Simulation summary

NbWS3Se (space group P3m1) | PBE+D3(BJ) | DOS near EF (about ±0.4 eV) 0.376 states/eV per atom
WC-type TaC (space group P-6m2) | MACE-MPA-0 (machine-learned potential) | highest Γ-point phonon frequency of the simulation cell 516.2 cm-1
monoclinic Ga2S3 (space group Cc), Cl substituting for S (site 3 of 3), 1 in 18 | PBE | substitution energy E_sub 0.59 eV
Zn5S4Se (space group I-4), Se_S^{0}, 30-atom cell, chemical potentials of the pure elements | PBE | energy of formation 0.25 eV
In2BP2As (space group I-4m2), As_B^{0}, supercell size: 30 atoms | LAK (remark: doubtful) | DOS near EF (about ±0.4 eV) 0.207 states/eV per atom
Ti2Pd3 (space group Cmcm), (001) surface, 9.1 Å film | PBE | workfunction 4.02 eV
HfO2, thin (001)-oriented layer, approximately 10 Å thick | HSE06@PBE | calculated band gap 5.42 eV
Sb4Se3Te3 (space group C2/m), (010) surface, 8.3 Å film | HSE06 | calculated lowest direct bandgap 1.506 eV
NbTi3Si4 (space group Pmmm), neutral Si vacancy (site 2 of 2), 32-atom cell | PBE | DOS near EF (about ±0.4 eV) 0.686 states/eV per atom
WMoSe4 (space group Pmma), two-dimensional crystal, 1L | PBE (remark: doubtful: it includes the strain energy of another functional's geometry) | ΔHf -0.60 eV per atom
TaSi(0001) surface (space group P63/mmc), thickness t = 19.7 Å | LDA | workfunction 4.84 eV
PdTa2S3Se3, P_Se (site 1 of 3) in a sheet, substituted fraction x = 1/9 | PBE | cell length a 3.317 Å | lattice parameter b 18.71 Å | height difference Δz between the highest and lowest atoms 3.649 Å | average distance from the dopant site to its 3 nearest neighbors 2.501 Å | relative change in area per atom -0.972 %
ScAlO3 (space group R-3c) | RPBE | hole effective mass (harmonic mean over directions) 0.954 m₀
InGa2SbBi2 (space group P3m1), V_Bi^{0} (next to 3 Ga and 1 In), supercell size: 24 atoms | LAK | DOS near EF (about ±0.4 eV) 0.203 states/eV per atom
Al2TeSe (space group R3m) | LDA | calculated lowest direct bandgap 1.055 eV
PbSnSeTe (space group R3m), (11-20) surface, 8.8 Å film | HSE06@PBE | ionization potential (IP) 4.82 eV
SrCaScVO6 (space group I-4) | CHGNet 0.3.0 (machine-learned potential) | highest Γ-point phonon frequency of the simulation cell 754.8 cm-1
TiNbN2 (space group P-6m2), (11-20) surface, 7.4 Å film | PBE | workfunction 3.90 eV
zinc-blende GaP (space group F-43m), (110) surface, 11.7 Å film | PBE | ionization potential (IP) 5.33 eV; vs lab value: ionisation energy = 5.95 eV ((110) face)
zincblende ZnS(110) surface (space group F-43m), thickness t = 11.4 Å | PBE0@PBE | conduction band minimum below the vacuum level 2.99 eV; vs lab value: electron affinity = 3.8 eV ((110) face, photoemission ionisation energy minus band gap)
Cu3Zn (space group Pmmm) | PBEsol | cell volume per atom 11.8 Å³ per atom
CdIrO3 (space group Cmcm) | HSE06 | largest local magnetic moment (spin contribution) 0.670 μ_B
SnSiO4(010) surface (space group Cmmm), thickness t = 16.1 Å | HSE06@PBE | conduction band minimum below the vacuum level 5.22 eV
SnBiSbS4, two-dimensional crystal | LDA (remark: doubtful) | ionization potential (IP) 6.01 eV